DFT results

compound, space group, system, experiment, method, remark, result
orthorhombic Pd5Co, Cmmm, at 7.5 gigapascals, -, r²SCAN, -, volume per atom 14 Å^3/atom
monoclinic SnHgAu2SSe3, Cm, -, -, DFT-LDA, -, calculated bandgap energy 0.0 eV
tetragonal SnNi2La2SiN2, P4mm, -, -, PET-OMat-S (machine-learned potential), -, bulk modulus B0 116 GPa
MnFeCu2Te4, P-42m, -, -, PET-OMat-S (machine-learned potential), doubtful: it relaxed to a cell whose proportions differ from the given one's by over 8%, ΔEf -0.1 eV/atom
rhombohedral ZnNiCo2Lu4, R-3m, using the Sc4Co2NiZn cell parameters, -, GGA-PBEsol, -, calculated bandgap energy 0.0 eV
cubic AgPd2Mg, Fm-3m, -, -, LDA (VWN), -, calculated bandgap energy 0.0 eV
orthorhombic CoRu2W, Pmm2, -, -, GGA-PBEsol, -, "near-Fermi-level density of states (DOS, window half-width ≈ 0.2 eV) 0.820 states/eV per atom"
β-CuCNS, P63mc, uniaxially strained by -2.4% along [1-100], unstrained CuCNS (Pbca): volume 16.53 Å³/atom (diffraction), WC, -, volume per atom 16 Å^3/atom
rhombohedral CdSiCl6, R-3, -, -, r²SCAN, -, volume per atom 22 Å^3/atom
Ru2Ni3Ag3, Pmm2, -, -, SevenNet-l3i5 (machine-learned potential), -, volume per atom 14 Å^3/atom
rhombohedral ordered PbS0.25Te0.75, R-3m, -, -, HSE, -, calculated bandgap energy 1.0 eV
orthorhombic Al3Mg3Ti2, Pmmm, -, -, MACE-MPA-0 (machine-learned potential), -, lowest optical phonon frequency at Γ (imaginary shown as negative) 160.2 1/cm
As2O3, R3m, -3% uniaxial strain along [1-100], -, DFT-LDA, doubtful: it relaxed to a cell whose proportions differ from the given one's by over 8%, conduction-band effective mass 0.50 m0
orthorhombic TiBa2O3H, Immm, -, -, HSE, -, calculated bandgap energy 0.0 eV
fluorite calcium fluoride, -, "+1% strain along [111], no Poisson relaxation", -, HSE, -, conduction-band effective mass 0.55 m0
orthorhombic LiAg9, Pmmm, -, -, HISS, -, volume per atom 18 Å^3/atom
trigonal In2CuAu3, P3m1, -, -, r²SCAN, -, calculated bandgap energy 0.0 eV
Hg2CuTi-type GaFeTi2, -, uniaxially strained by +1.2% along [111], -, LDA (VWN), -, "near-Fermi-level density of states (DOS, window half-width ≈ 0.2 eV) 1.665 states/eV per atom; average Fermi velocity 1.490 10⁵ m/s"
2H-tungsten telluride, -, at 2 gigapascals, -, DFT-LDA, doubtful, hole effective mass mh* harmonically averaged over directions 1.249 m0
Mn6CoAl, P4/mmm, -, -, SevenNet-l3i5 (machine-learned potential), -, bulk modulus B0 114 GPa
Ti3Ni2In3, P-62m, -, -, SevenNet-0 (machine-learned potential), without LO-TO splitting, highest phonon wavenumber at q = 0 (without LO–TO splitting) 213 1/cm
tetragonal CdHgSeTe, P-4m2, -, -, rSCAN, doubtful: the gap is so narrow that the bands may be crossed or inverted, "calculated direct gap Eg,dir 0.143 eV"
triclinic C6Al2Cl10N2S4, P-1, at 1 gigapascals, -, rVV10, -, calculated bandgap energy 0.8 eV
PtN2O2, R-3m, +2.4% uniaxial strain along [1-100], -, rev-vdW-DF2, -, strong optical absorption onset E_onset at 10 μm⁻¹ 2.081 eV; reflectance at 589 nm 30.02 %; 589 nm refractive index 3.329; extinction coefficient κ (λ = 589 nm) 0.536; 193 nm refractive index 1.511; extinction coefficient κ (λ = 193 nm) 0.842